First-principles data

When Ba₆SiGeO₁₀ (I-42m, No. 121) (+1% biaxial (110) strain at constant perpendicular cell length) is calculated with r2SCAN, the total energy per atom referenced to zero strain is 1.558 meV per atom and the mean in-plane normal stress in the tension-positive convention is 1.839 GPa.

When Ni₄FeS₈ (R-3m, No. 166) is calculated with PBE (remark: doubtful), the electronic density of states near the Fermi level (within about 0.4 eV) is 0.542 states/eV per atom, the spin polarization ratio near the Fermi energy is -28.25 % and the largest on-site spin moment is 2.991 Bohr magnetons.

When Na2CoV2O7 (P-421m) is calculated with r2SCAN, the largest on-site spin moment is 2.620 Bohr magnetons.

In experiments on NbC (Fm-3m), the bulk modulus is 300 GPa (room-temperature experiment of Brown et al. 1966). We ran MACE-MPA-0 (machine-learned potential) on rock-salt NbC and found that its K0 is 335 GPa.

When RbKBrI (P4/mmm) (+3.6% biaxial strain in the (001) plane) is calculated with PET-OMAD-S (machine-learned potential), the average volume per atom is 44.6 Å³/atom.

We ran LDA on SnHfO₄ (Cmmm, No. 65) (uniaxial strain ε = -1.5% along [010]) (remark: without LO-TO splitting) and found that its highest optical phonon frequency at Γ is 798 cm^-1.

We ran PET-OMat-S (machine-learned potential) on SrInH₃ (Pm-3m, No. 221) (in the LiSrH₃ lattice) (remark: without LO-TO splitting) and found that its highest optical phonon frequency at Γ is 1313 cm^-1.

When Co₂LaAs₂ (I4/mmm, No. 139) is calculated with MS2, the N(EF) is 0.425 states/eV per atom, the spin polarization ratio near the Fermi energy is 12.37 % and the largest on-site spin moment is 0.894 Bohr magnetons.